DFT results

compound  space group  lab value  method  remark  theoretical energy gap [eV]
Mg2Co3Si  R-3m  -  GGA-PBEsol  -  0.00
LiSbSr  Pnma  -  HSE  -  1.20
PbTb2Te  I4_1/amd  -  HSE  4f levels left out  0.00
BaGe2P2  P4_2mc  -  DD-r2SCANH with spin-orbit coupling  -  1.28
As3Ga5Te3  Pc  -  HSE  -  0.67
tin ditelluride (SnTe2)  I4/mcm  -  HSE  -  0.00
Al2C2TaTi3  P3m1  -  r2SCAN+rVV10  -  0.00
CaF6Nb  R-3m  -  r²SCAN  -  0.69
Be8Cd8O15Se  C2  -  r2SCANh  -  1.93
GeS4Si  I-4  -  HSE  -  3.64
Gd2NiRh  Pmc2_1  -  r²SCAN  -  0.00
Cd8Cu16RuS16Sn7Te16  Fmm2  -  HSE  -  0.60
BF8Sb  P2_1/c  -  DD-RSH-CAM with spin-orbit coupling  -  11.61
O16ScSn7  Immm  -  r2SCANh  -  0.00
K5Se3  I4/m  -  HSE  -  1.54
Hg2TeCl3  P21/c  -  HSE  -  3.02
S2SeZr2  C2/m  -  r²SCAN  -  0.00
lithium hexafluoroantimonate (LiSbF6)  R-3  -  HSE  -  7.76
HoPO4  I41/amd  -  DD-r2SCANH  4f levels left out  9.92
Li2O2Pd  Immm  -  HSE  -  3.20
MgSbS2Cl  C2/m  -  HSE  -  2.75
2H-silver gallium oxide  P6_3/mmc  AgGaO2 (α, delafossite, R-3m): band gap 2.38 eV  r2SCAN+rVV10  -  1.14
Cu16Ga15MoS8Se24  P1  -  HSE  -  1.12
TlBiSe2  R-3m  -  r2SCANh  -  0.83
scheelite-type lanthanum arsenate  -  -  r2SCAN+rVV10  -  4.97
BiGd3O3  C2/m  -  HSE  -  0.82
BaS4Sm2  Pnma  -  HSE  4f levels left out  2.55
kesterite-type copper zinc germanium sulfide  -  band gap 2.25 eV (single crystal, spectroscopic ellipsometry at room temperature)  HSE  -  1.91
AuLaTl2  I4/mmm  -  r2SCAN+rVV10  -  0.00
Cl2HgKNO3  P6_3/mmc  -  HSE  -  4.90
Cd4ZnTe5  I-4  Cd0.8Zn0.2Te (alloy, F-43m): optical gap 1.57 eV (300 K, transmission cut-on energy, optical transmission)  G0W0 with spin-orbit coupling  -  1.63
InS3Y  P2_1/m  -  HSE06+D3  -  3.04